RbLa2CuS6 in No. 12, gap: HSE06, wavelength: 589, thickness: 500 by an independent-particle absorption spectrum (r2SCAN+rVV10, shifted to HSE06's gap) → calculated energy of the absorption threshold above the fundamental gap 0.18 eV, polarization-dependent absorption edge shift 0.93 eV, α at λ = 589 nm 2.82 per μm, maximum theoretical power conversion efficiency (PCE) of a solar absorber layer 500 nm thick 23.6 %, RI at 589 nm 2.52, optical birefringence at 589 nm 0.587
MnWBr5 in No. 12 by r2SCAN+U+rVV10 → atomic volume 30.1 Å^3/atom
SmPb2Sn in No. 123 by LDA (remark: 4f moments left out) → magnetization M 0.00 μ_B/atom
Bi4CdTe7 in P-3m1 by evGW0 from PBE → evGW0 direct band gap 0.84 eV
potassium hexafluorochromate(IV) in No. 164 by r2SCAN+rVV10 (remark: the magnetic order is undecided) → maximum on-site magnetic moment 1.61 Bohr magnetons, saturation magnetization 0.19 T, lowest energy among non-FM spin configurations, referenced to FM 0.0 meV per magnetic atom
LiCuGe3Te4 in No. 160 by HSE06 → calculated bandgap 0.99 eV
NbSiSe4Br4 in No. 2 by HSE06 → calculated min. direct gap 1.80 eV
AlSi2P5 in No. 36 by HSE06 → calculated bandgap 0.00 eV
ThIr2P2 in No. 129 by PBEsol → formation energy from the elements -1.11 eV/atom
CaY3H5 in No. 129 by PBE → magnetization M 0.00 μ_B/atom
hexagonal tantalum diboride by r2SCAN → atomic volume 9.1 Å^3/atom; vs measured: volume 8.90 Å³/atom (diffraction)
HfMn6Ge6 in No. 191 by r2SCAN → ρ 8.59 g/cm3, E_hull (compound itself excluded from the hull) 6 meV/atom, cohesive energy 4.03 eV/atom, D(E_F) 0.25 per eV per atom